{"compound": "C14 Laves phase NbFe2", "space_group": "P63/mmc", "system": "(10-10) surface, 8.1 Å film", "method": "SevenNet-l3i5 (machine-learned potential)", "surface energy [J/m2]": 1.84}
{"compound": "PtCu3(100)", "space_group": "P2/m", "system": "8.4 Å thick film", "method": "MACE-MPA-0 (machine-learned potential)", "surface energy [J/m2]": 1.70}
{"compound": "TiTaGe2Si2", "space_group": "C2", "system": "(100) surface, 6.4 Å film", "method": "PBE", "density of states within about 0.2 eV of the Fermi level [states/eV per atom]": 0.538}
{"compound": "TiBrCl(100)", "space_group": "P4/nmm", "system": "6.9 Å thick film", "method": "HSE06", "net moment [μB/atom]": 0.67}
{"compound": "YAgF4(11-20)", "space_group": "R-3m", "system": "4.0 Å thick film", "method": "PBE", "computed band gap [eV]": 2.86}
{"compound": "ordered InP0.2As0.8", "space_group": "Cm", "system": "Cu_i[0], 30-atom simulation cell, with respect to the elemental phases", "method": "PBEsol", "remark": "doubtful: the cell, or its vacuum, may be too small for this result", "defect formation energy [eV]": 1.39}
{"compound": "ZrMoN2", "space_group": "P-6m2", "method": "LDA", "remark": "doubtful: it includes the strain energy of another functional's geometry", "energy of formation [eV/atom]": -1.33}
{"compound": "SrSi2 (strontium disilicide)", "space_group": "P4_132", "system": "(001) slab, 6.6 Å thick film", "method": "r2SCAN", "mean distance to the nearest neighbour [Å]": 2.625, "distance between the film's outermost nuclei [Å]": 5.193, "shortest distance between two atoms [Å]": 2.336}
{"compound": "ordered In0.5Ga0.5AlO3", "space_group": "Cm", "system": "Vac_Al[0] (4-fold site), 30-site supercell", "method": "PW91", "net spin moment of the cell [μB]": 2.999, "largest spin moment on one atom [μB]": 0.463}
{"compound": "LuAlO3 (LuAP)", "space_group": "R3c", "method": "r2SCAN", "mean electron mass [m_e]": 0.42}
{"compound": "YSc4N5(110)", "space_group": "I4/m", "system": "20.4 Å thick film", "method": "LAK", "ionization energy [eV]": 4.19}
{"compound": "LiVF3", "space_group": "R3c", "method": "PBEsol", "energy of formation [eV/atom]": -2.60}
{"compound": "ordered Sn0.5Ge0.5O2", "space_group": "I4_1/a", "method": "rigid-ion Morse (force field)", "volume [Å³/atom]": 10.9}
{"compound": "Si3CGe2", "space_group": "P3m1", "system": "Si_C[0], 24-site supercell", "method": "PBE", "density of states within about 0.4 eV of the Fermi level [states/eV per atom]": 0.113}
{"compound": "TlInS2-II", "space_group": "R-3m", "system": "(11-20) surface, 7.7 Å film", "method": "WC", "electron affinity [eV]": 4.52}
{"compound": "FeNiSe2", "space_group": "P-3m1", "method": "optB86b-vdW", "remark": "doubtful: it includes the strain energy of another functional's geometry", "energy of formation [eV/atom]": -0.16}
{"compound": "L12 PtAu3", "method": "EAM (force field)", "volume [Å³/atom]": 17.2}
{"compound": "Ru3IrO8", "space_group": "P2/m", "method": "MACE-MPA-0 (machine-learned potential)", "shear modulus (Hill average) [GPa]": 77.41, "Young's modulus (Hill average) [GPa]": 209.5}
{"compound": "A15 Mo3Al", "system": "Vac_Mo[0], 32-site supercell", "method": "PBEsol", "mean outward shift of the defect site's first shell of neighbours [Å]": -0.008, "largest shift of a host atom [Å]": 0.076}
{"compound": "In7P5As2", "space_group": "R3m", "method": "PET-OMat-S (machine-learned potential)", "elastic constant C44 [GPa]": 25.66, "Poisson's ratio (Hill average)": 0.273, "Vickers hardness (empirical estimate) [GPa]": 4.430}
{"compound": "wolframite-type ScNbO4", "space_group": "P2/c", "system": "(001) surface, 7.6 Å film", "method": "PBEsol", "ionization energy [eV]": 6.52}
{"compound": "GdVO4", "space_group": "I41/amd", "method": "PET-OMat-S (machine-learned potential)", "volume [Å³/atom]": 14.2, "lab value": "volume = 13.63 Å³/atom (diffraction)"}
{"compound": "ordered Si1.5Ge0.5C", "space_group": "Pm", "method": "PET-OMat-S (machine-learned potential)", "bulk modulus [GPa]": 134}
{"compound": "Hf4C3N(11-20)", "space_group": "R-3m", "system": "6.5 Å thick film", "method": "PBE", "remark": "doubtful: it includes the strain energy of another functional's geometry", "surface energy [J/m2]": 3.47}